First-principles data

PBEsol run on InKS2 (C2, no. 5) finished: mean atomic volume = 34.0 Å³ per atom [lab value: InKS2 (C2/c): volume 27.91 Å³/atom (diffraction)]
PBEsol run on BCW4 (Pca2_1, no. 29), 2/2 superlattice finished: mean atomic volume = 12.6 Å³ per atom
PBEsol+DMFT run on CCrHfN (Pmma, no. 51), 2/2 superlattice finished: largest paramagnetic-state d-shell local moment at long times = 2.562 Bohr magnetons, largest instantaneous d-shell magnetic moment = 2.881 Bohr magnetons
mBEEF run on ordered YZn0.5Mg0.5 (P4/mmm, no. 123) finished: density of states within about 0.4 eV of the Fermi energy = 0.857 states/eV per atom